{"formula": "dimorphite (As4S3)", "lab value": "volume = 26.08 Å³/atom (diffraction)", "xc": "BLYP", "remark": "it relaxed far from the starting structure", "volume [A^3/atom]": 118.4}
{"formula": "CeRu2Si2", "sg": "I4/mmm, no. 139", "xc": "HSE06", "ΔEf [eV atom⁻¹]": -1.07}
{"formula": "chalcopyrite CuGaS2", "xc": "r2SCAN+D4", "remark": "the highest of several in any direction", "longitudinal optical phonon frequency at the Γ point [cm^-1]": 396}
{"formula": "alpha-BeH2", "sg": "Ibam, no. 72", "xc": "r2SCAN+rVV10", "bulk modulus [GPa]": 29}
{"formula": "chalcopyrite AgFeSe2", "xc": "PBE", "unit cell dimension a [Å]": 5.912, "lattice constant c [Å]": 11.039}
{"formula": "MgNi3C", "sg": "Pm-3m", "xc": "r2SCAN+D4", "volume [A^3/atom]": 10.8}
{"formula": "Pd2Al", "sg": "Pnma", "xc": "BLYP", "ΔEf [eV atom⁻¹]": -0.82}
{"formula": "palmierite-type Sr3(PO4)2", "lab value": "formation enthalpy = -985.4 kcal/mol (298 K)", "xc": "PBE", "ΔEf [eV atom⁻¹]": -2.88}
{"formula": "CeRhAs", "sg": "Pnma, no. 62", "xc": "vdW-DF3-opt2", "ΔEf [eV atom⁻¹]": -1.12}
{"formula": "Cs2Ba3(P2O7)2", "sg": "P212121, no. 19", "lab value": "a = 9.017, b = 9.606, c = 18.689 Å (296 K, diffraction, on the paper's own axes)", "xc": "r2SCAN+D4", "unit cell dimension a [Å]": 8.995, "b lattice parameter [Å]": 9.573, "lattice constant c [Å]": 18.737}
{"formula": "paraelectric SbSI", "xc": "LDA", "c33 [GPa]": 37.5, "c44 [GPa]": 27.6, "c66 [GPa]": 13.2}
{"formula": "CdCl2-type CoCl2", "sg": "R-3m, no. 166", "lab value": "ordered moment = 3.1 μB (rhombohedral, for Co, neutron diffraction)", "xc": "HSE06+D3", "remark": "D3 may have made this false", "Co spin moment [Bohr magnetons]": 2.68}
{"formula": "zincblende CuCl", "lab value": "volume = 19.90 Å³/atom (diffraction)", "xc": "r2SCAN", "volume [A^3/atom]": 19.2}
{"formula": "LiYF4", "sg": "I41/a", "xc": "r2SCAN+rVV10", "energy required to separate the solid into free neutral atoms [eV atom⁻¹]": 5.68}
{"formula": "cubic ZrO2", "sg": "Fm-3m", "lab value": "ZrO2 (P21/c): cohesive energy = 7.59 eV per atom (atomization enthalpy at 298 K, from measured heats, thermochemical cycle)", "xc": "r2SCAN", "energy required to separate the solid into free neutral atoms [eV atom⁻¹]": 7.48}
{"formula": "pyrite-type OsTe2", "xc": "HSE06+D3", "computed minimum direct band gap [eV]": 0.61}